First-principles data

Calculations on LiHfIrSn in No. 216 with r2SCAN with spin-orbit coupling yield a spin splitting at the top of the valence band with the r2SCAN meta-GGA of 70 meV, a r2SCAN-calculated Rashba SOC parameter α of the VB edge of 0.37 eV Å, a r²SCAN spin-splitting energy ΔE at the CBM of 223 meV and a ΔE_valley (VBM, r2SCAN) of 0.000 meV.

With r2SCAN, we obtain for SrCu2GeSe4 in Ama2 a heat of formation of -0.70 eV per atom.

With r2SCAN, we obtain for FeCo2RhIr4 in I4/mmm a volume per atom of 13.2 Å³ per atom.

Calculations on RhAl5 in No. 140 with PBE yield a volume per atom of 16.7 Å³ per atom.

Calculations on Li4CoO3(O2) in No. 12 with r2SCAN+U yield a volume per atom of 7.9 Å³ per atom.

Calculations on TlAsO4 (thallic arsenate) in No. 88 with r2SCANh yield a heat of formation of -1.12 eV per atom.

Calculations on B2C in P4/mbm with HSE06 yield a calculated band gap of 2.94 eV.

Calculations on YTiO3 in No. 161 with r2SCAN yield a volume per atom of 11.9 Å³ per atom. As measured, YTiO3 (Pnma) has a volume of 11.55 Å³/atom (293 K, diffraction).

With r2SCAN, we obtain for Mn5Co8Ge3 in No. 139 a max. atomic moment of 3.18 μ_B, a saturation magnetisation μ_0M_s of 1.46 T, a magnitude of the spin polarization at the Fermi level of 96 % and an energy advantage of parallel spin alignment over the best alternative arrangement of 67 meV per magnetic atom.

With r2SCAN+U, we obtain for Fe3CrO6 in Cm a calculated density of 4.79 g/cc and an E_hull (compound itself excluded from the hull) of 48 meV/atom.

With HSE06, we obtain for Lu4O5F2 in R-3m a magnetic moment per atom of 0.00 μB per atom.

With r2SCAN, we obtain for Ti5VIr2 in P-4m2 a calculated density of 9.17 g/cc, an E_hull (compound itself excluded from the hull) of 38 meV/atom, a crystal binding energy relative to isolated atoms of 5.90 eV per atom and a DOS at E_F of 0.81 per eV per atom.

Calculations on La2AsTe in R-3m with r2SCAN yield a heat of formation of -1.90 eV per atom.

With HSE06, we obtain for Li2HgO2 in No. 70 a calculated band gap of 3.68 eV.

With r2SCAN+rVV10, we obtain for NiMn2P3O9F3 in No. 19 a calculated density of 3.62 g/cc, an E_hull (compound itself excluded from the hull) of 37 meV/atom and a crystal binding energy relative to isolated atoms of 5.17 eV per atom.

With r2SCAN+U, we obtain for Li3Ni3ReO8 in No. 166 a calculated density of 5.70 g/cc and an E_hull (compound itself excluded from the hull) of 115 meV/atom.